Computed values

HfTiGe2Si2 (space group C2) | DFT (PBE) | electronic DOS in a window of about ±0.4 eV centered on the Fermi energy 0.352 states/eV per atom
IGZO (space group R3m), neutral zinc vacancy defect (v_{Zn}), supercell of 28 atoms | DFT (r2SCAN) | total spin moment ms of the cell 2 μ_B | maximum local spin moment 0.447 μ_B
H2CdO2 (space group P-3m1), bismuth at the cadmium position (Bi_{Cd}), sublattice concentration 1/9 | PBE+D3(BJ) | a 3.607 Å | length of lattice vector c 4.597 Å | mean distance between the dopant and its 6 nearest neighbours 2.392 Å | ΔV_atom/V_atom 3.409 %
Hf2Ti2NbN5 (space group Imm2) | DFT (r2SCAN) | a 3.106 Å | cell length b 4.407 Å | length of lattice vector c 15.58 Å | mass density 9.585 g/cc | average distance from each atom to its closest neighbor 2.178 Å | average distance d_avg from N to the 6 nearest atoms 2.202 Å
LiAg3C2O6 (space group P1) | DFT (PBEsol) | hole eff. mass (directional harmonic avg.) 1.155 m0
L12-ordered CuAu3 | DFT (PBE) (remark: doubtful) | electronic DOS in a window of about ±0.2 eV centered on the Fermi energy 0.237 states/eV per atom
Si3C2Ge (space group Pmm2), neutral Si vacancy (site 3 of 4), 24-atom cell, from the pure elements | revPBE (remark: doubtful: it includes the strain energy of another functional's geometry) | formation energy 0.14 eV
ordered Hf0.5Ti0.5O2(010) slab (space group P21212), slab thickness = 7.6 Å | DFT (r2SCAN) | EA 3.80 eV
boron nitride (space group P-6m2), two-dimensional crystal, 2-layer | HSE06@PBE | computed Eg (direct) 5.932 eV [expt.: BN (hexagonal (h-BN), P63/mmc): smallest direct gap = 6.4 eV (film, 300 K, photocurrent spectroscopy)]
K2Pd3Te4 (space group Fddd) | MACE-MPA-0 (machine-learned potential) | Debye temperature from elastic wave velocities 95.71 K
chalcopyrite silver gallium selenide(110) slab, slab thickness = 4.2 Å | DFT-LDA | E_vac − E_VBM 6.06 eV
PtAu (space group R-3m), neutral gold on the platinum site (Au_{Pt}), supercell of 32 atoms | DFT (r2SCAN) | electronic DOS in a window of about ±0.4 eV centered on the Fermi energy 0.581 states/eV per atom
TaNbCN (space group R-3m) | PET-OMAD-S (machine-learned potential) | formation energy -0.97 eV/atom
9R lithium, neutral monovacancy (v_{Li}) (site 2 of 2), 48-atom simulation cell, with respect to the elemental phases | MEAM (force field) | formation energy 0.50 eV
Sn2SeTe (space group R-3m), neutral Te vacancy, 28-atom cell | PW91 | computed highest occupied to lowest unoccupied eigenvalue gap 0.000 eV
Hf2SSeTe2 (space group Cm), neutral tellurium self-interstitial (Te_{i}), 36-atom simulation cell, with respect to the elemental phases | PET-OMAD-S (machine-learned potential) (remark: doubtful: it includes the strain energy of another functional's geometry) | formation energy 1.97 eV